Task: estimate the PBE+D3(BJ) result for CsBi (space group P2_1/c) (under +6.75% shear between [001] and [010]).
Answer: calculated VBM–CBM gap 0.3 eV

Q: What does HSE06 hybrid DFT give for a sheet of InS (on the lattice of InSe)?
A: The calculated VBM–CBM gap is 2.7 eV.

When In0.5Al0.5N (alloy, wurtzite, P63mc) is measured, the optical gap is 2.56 eV (film, sputtered on sapphire, degenerate n-type 10^20-10^21 cm-3, Burstein-Moss shifted).
Q: What does GW (G0W0@PBE) give for ordered In0.5Al0.5N (space group P-6m2)?
A: The calculated VBM–CBM gap is 1.8 eV.

Experiment gives LiRh (P-6m2) a band gap of 0 eV (a metal, no gap).
Q: What does DFT (PBEsol) give for LiRh (space group P-6m2)?
A: The calculated VBM–CBM gap is 0.0 eV.

Experimentally, PbS (Fm-3m) has a band gap of 0.41 eV (direct).
Task: estimate the B3LYP result for galena (PbS) (space group Fm-3m).
Answer: calculated VBM–CBM gap 1.5 eV

Q: What does DFT (PBEsol) give for In4Al2As3Sb3 (space group P3m1) (uniaxial [11-20] strain of -1.6%)?
A: The calculated VBM–CBM gap is 0.0 eV.

Task: estimate the DFT (PBE) result for V6FeAu (space group Pm-3) (lattice parameters set to V6FeNi values).
Answer: calculated VBM–CBM gap 0.0 eV

Task: estimate the PBE+D3(BJ) result for W3MoS4Te4 (space group Pm) (uniaxial [010] strain of +1%).
Answer: calculated VBM–CBM gap 0.0 eV